DFT results

Br1 I1 Nb1 Se2 [P-1, #2] by MACE-MPA-0+D3(BJ) (machine-learned potential) => shear modulus (Hill average) 17.73 GPa, Young's modulus (Hill average) 45.44 GPa, Poisson's ratio (Hill average) 0.281
Y2CoInGa [Cm] by PET-OMat-S (machine-learned potential) => shear modulus (Hill average) 21.69 GPa, Young's modulus (Hill average) 58.73 GPa, highest zone-centre vibration of the computed cell 207.6 cm⁻¹, Poisson's ratio (Hill average) 0.354, longitudinal speed of sound in a polycrystal 3.898 km/s, transverse speed of sound in a polycrystal 1.853 km/s
ordered ScAs0.5Sb0.5 [P4/mmm, #123] by PET-OMat-S (machine-learned potential) => shear modulus (Hill average) 39.67 GPa, Young's modulus (Hill average) 100.6 GPa, elastic constant C11 122.2 GPa, elastic constant C12 67.74 GPa, elastic constant C13 26.11 GPa, elastic constant C33 166.2 GPa
N3 Nb1 Ta2 [Amm2, #38] by PET-OMat-S (machine-learned potential) => shear modulus (Hill average) 218.8 GPa, Young's modulus (Hill average) 538.9 GPa, Poisson's ratio (Hill average) 0.232
GdPt2Ge2 [P4/nmm] by PET-OMat-S (machine-learned potential) => shear modulus (Hill average) 22.90 GPa, Young's modulus (Hill average) 64.71 GPa, elastic constant C11 145.5 GPa, elastic constant C12 97.94 GPa, elastic constant C13 120.5 GPa, elastic constant C33 164.2 GPa
Ge1 Hg1 S1 [P3m1, #156] by PET-OMat-S (machine-learned potential) => shear modulus (Hill average) 5.02 GPa, Young's modulus (Hill average) 12.95 GPa, elastic constant C11 45.45 GPa, elastic constant C12 12.87 GPa, elastic constant C13 2.29 GPa, elastic constant C33 6.57 GPa
Au3 Ni8 [C2/m, #12] by EAM (force field) => shear modulus (Hill average) 44.13 GPa, Young's modulus (Hill average) 120.0 GPa, highest zone-centre vibration of the computed cell 263.9 cm⁻¹, Poisson's ratio (Hill average) 0.359, longitudinal speed of sound in a polycrystal 3.975 km/s, transverse speed of sound in a polycrystal 1.863 km/s
AgAsO2 [C2] by PBEsol => shear modulus (Hill average) 17.09 GPa, Young's modulus (Hill average) 46.06 GPa, Poisson's ratio (Hill average) 0.347, transverse speed of sound in a polycrystal 1.763 km/s, elastic Debye temperature 233.1 K
In3 Lu2 Ni3 Y1 [Amm2, #38] by MACE-MPA-0 (machine-learned potential) => shear modulus (Hill average) 37.30 GPa, Young's modulus (Hill average) 97.47 GPa, highest zone-centre vibration of the computed cell 179.6 cm⁻¹, energy of mixing from YNiIn and LuNiIn in the P-62m structure 0.426 meV/atom, Poisson's ratio (Hill average) 0.307, longitudinal speed of sound in a polycrystal 3.872 km/s
Bi2 O2 Sr2 Te3 [C2/m, #12] by MACE-MPA-0 (machine-learned potential) => shear modulus (Hill average) 13.33 GPa, Young's modulus (Hill average) 34.12 GPa, Poisson's ratio (Hill average) 0.280, longitudinal speed of sound in a polycrystal 2.622 km/s, transverse speed of sound in a polycrystal 1.449 km/s, elastic Debye temperature 155.9 K
N3 O2 Zr8 [C2/m, #12] by SevenNet-l3i5 (machine-learned potential) => shear modulus (Hill average) 69.29 GPa, Young's modulus (Hill average) 184.9 GPa, Poisson's ratio (Hill average) 0.334, longitudinal speed of sound in a polycrystal 6.302 km/s, transverse speed of sound in a polycrystal 3.146 km/s, elastic Debye temperature 429.3 K
Ba3 F8 Ra1 [Pm-3m, #221] by PET-MAD-S 1.6 (machine-learned potential) => shear modulus (Hill average) 26.70 GPa, Young's modulus (Hill average) 69.66 GPa, highest zone-centre vibration of the computed cell 306.0 cm⁻¹, energy of mixing from RaF2 and BaF2 in the Fm-3m structure -11.53 meV/atom, Poisson's ratio (Hill average) 0.304, longitudinal speed of sound in a polycrystal 4.200 km/s
Ir4 Mo5 Ni1 [P4/mmm, #123] by SevenNet-0 (machine-learned potential) => shear modulus (Hill average) 51.57 GPa, Young's modulus (Hill average) 146.0 GPa, elastic constant C11 397.4 GPa, elastic constant C12 182.9 GPa, elastic constant C13 277.1 GPa, elastic constant C33 341.0 GPa
CuAl2-type Ta2Ni by PET-OMat-S (machine-learned potential) => shear modulus (Hill average) 71.03 GPa, Young's modulus (Hill average) 190.9 GPa, elastic constant C11 300.5 GPa, elastic constant C12 168.4 GPa, elastic constant C13 142.7 GPa, elastic constant C33 325.2 GPa
Hf1 Pt2 [I4/mmm, #139] by PET-OMAD-S (machine-learned potential) => shear modulus (Hill average) 57.85 GPa, Young's modulus (Hill average) 158.5 GPa, elastic constant C11 239.0 GPa, elastic constant C12 204.6 GPa, elastic constant C13 158.6 GPa, elastic constant C33 304.9 GPa
Ag8 Cu1 [P-1, #2] by EAM (force field) => shear modulus (Hill average) 28.83 GPa, Young's modulus (Hill average) 79.36 GPa, Poisson's ratio (Hill average) 0.376, longitudinal speed of sound in a polycrystal 3.752 km/s, transverse speed of sound in a polycrystal 1.671 km/s, elastic Debye temperature 220.3 K
Ca2 Ge1 Te3 [Immm, #71] by HSE06 => shear modulus (Hill average) 27.52 GPa, Young's modulus (Hill average) 68.01 GPa, Poisson's ratio (Hill average) 0.235, longitudinal speed of sound in a polycrystal 4.059 km/s, transverse speed of sound in a polycrystal 2.387 km/s, elastic Debye temperature 251.6 K
Ga2AlInSe6 [Cm] by SevenNet-0+D3(BJ) (machine-learned potential) => shear modulus (Hill average) 16.01 GPa, Young's modulus (Hill average) 41.62 GPa, highest zone-centre vibration of the computed cell 296.1 cm⁻¹, energy of mixing from GaAlSe3 and GaInSe3 in the Cmc21 structure 6.826 meV/atom, Poisson's ratio (Hill average) 0.300
ordered SrS0.25Se0.75 [P2/c, #13] by PET-OMat-S (machine-learned potential) => shear modulus (Hill average) 28.22 GPa, Young's modulus (Hill average) 69.22 GPa, Poisson's ratio (Hill average) 0.227, longitudinal speed of sound in a polycrystal 4.345 km/s, transverse speed of sound in a polycrystal 2.584 km/s, elastic Debye temperature 272.8 K
Al4 Ca2 Pd5 Pt1 [Cmmm, #65] by SevenNet-0 (machine-learned potential) => shear modulus (Hill average) 38.33 GPa, Young's modulus (Hill average) 103.0 GPa, highest zone-centre vibration of the computed cell 363.5 cm⁻¹, Poisson's ratio (Hill average) 0.344, longitudinal speed of sound in a polycrystal 4.797 km/s, transverse speed of sound in a polycrystal 2.339 km/s
TiMo2AlC2 [P63/mmc] by PBEsol => shear modulus (Hill average) 141.2 GPa, Young's modulus (Hill average) 353.0 GPa, elastic constant C11 412.1 GPa, elastic constant C12 157.5 GPa, elastic constant C13 144.7 GPa, elastic constant C33 396.3 GPa
alpha-TeO2 [P41212, #92] by MACE-MPA-0 (machine-learned potential) => shear modulus (Hill average) 23.70 GPa, Young's modulus (Hill average) 57.99 GPa, elastic constant C11 47.99 GPa, elastic constant C12 32.63 GPa, elastic constant C13 20.44 GPa, elastic constant C33 72.35 GPa [lab value: shear modulus 19 GPa (paratellurite, 298 K, isotropic average), Young's modulus 45 GPa, C11 56 GPa (paratellurite, single crystal), C12 51.6 GPa (paratellurite, single crystal, 293 K), C13 21.2 GPa, C33 106 GPa (paratellurite, single crystal, constant electric field)]
MnP-type NiSi [Pnma] by PET-OMat-S (machine-learned potential) => shear modulus (Hill average) 62.53 GPa, Young's modulus (Hill average) 166.5 GPa, Poisson's ratio (Hill average) 0.331, longitudinal speed of sound in a polycrystal 6.455 km/s, transverse speed of sound in a polycrystal 3.243 km/s, elastic Debye temperature 471.4 K [lab value: Debye temperature 497 K (single crystal, calorimetric, T^3 term of the low-temperature specific heat); NiSi (Pnma): Young's modulus 132 GPa (average in polycrystalline thin film)]
LN-type ZnSnO3 by rigid-ion Morse (force field) => shear modulus (Hill average) 97.82 GPa, Young's modulus (Hill average) 248.4 GPa, elastic constant C11 311.4 GPa, elastic constant C12 112.5 GPa, elastic constant C13 116.7 GPa, elastic constant C33 305.6 GPa
CrTiCN [P4mm] by r2SCAN (remark: doubtful) => shear modulus (Hill average) 180.9 GPa, Young's modulus (Hill average) 438.9 GPa, elastic constant C11 501.5 GPa, elastic constant C12 154.1 GPa, elastic constant C13 116.1 GPa, elastic constant C33 515.9 GPa
Ga4Al4Te3SeS4 [P3m1] by PET-OMat-S+D3(BJ) (machine-learned potential) => shear modulus (Hill average) 16.55 GPa, Young's modulus (Hill average) 41.54 GPa, elastic constant C11 87.71 GPa, elastic constant C12 21.72 GPa, elastic constant C13 10.05 GPa, elastic constant C33 31.08 GPa
ordered Ta0.8Nb0.2Mo [P4/mmm, #123] by MACE-MPA-0 (machine-learned potential) => shear modulus (Hill average) 76.84 GPa, Young's modulus (Hill average) 210.4 GPa, elastic constant C11 468.3 GPa, elastic constant C12 167.6 GPa, elastic constant C13 168.3 GPa, elastic constant C33 470.4 GPa
LaCoPdP2 [P4/nmm] by PET-OMat-S (machine-learned potential) => shear modulus (Hill average) 66.46 GPa, Young's modulus (Hill average) 171.2 GPa, elastic constant C11 211.5 GPa, elastic constant C12 88.82 GPa, elastic constant C13 96.52 GPa, elastic constant C33 223.3 GPa
ordered Cd0.6Zn0.4Te [Cm, #8] by bond-order (force field) => shear modulus (Hill average) 19.47 GPa, Young's modulus (Hill average) 50.82 GPa, Poisson's ratio (Hill average) 0.305, longitudinal speed of sound in a polycrystal 3.433 km/s, transverse speed of sound in a polycrystal 1.819 km/s, elastic Debye temperature 192.3 K
Al1 In3 P1 Sb3 [R3m, #160] by PET-OMAD-S (machine-learned potential) => shear modulus (Hill average) 22.73 GPa, Young's modulus (Hill average) 58.72 GPa, elastic constant C11 80.93 GPa, elastic constant C12 29.94 GPa, elastic constant C13 27.46 GPa, elastic constant C33 91.11 GPa
Ti6CuGa2 [P-62m] by PET-MAD-S 1.6 (machine-learned potential) => shear modulus (Hill average) 57.15 GPa, Young's modulus (Hill average) 146.7 GPa, elastic constant C11 195.9 GPa, elastic constant C12 82.73 GPa, elastic constant C13 79.27 GPa, elastic constant C33 151.9 GPa
Mo10 Ta1 [C2/m, #12] by PET-MAD-S 1.6 (machine-learned potential) => shear modulus (Hill average) 97.31 GPa, Young's modulus (Hill average) 246.1 GPa, Poisson's ratio (Hill average) 0.264, longitudinal speed of sound in a polycrystal 5.304 km/s, transverse speed of sound in a polycrystal 3.003 km/s, elastic Debye temperature 394.9 K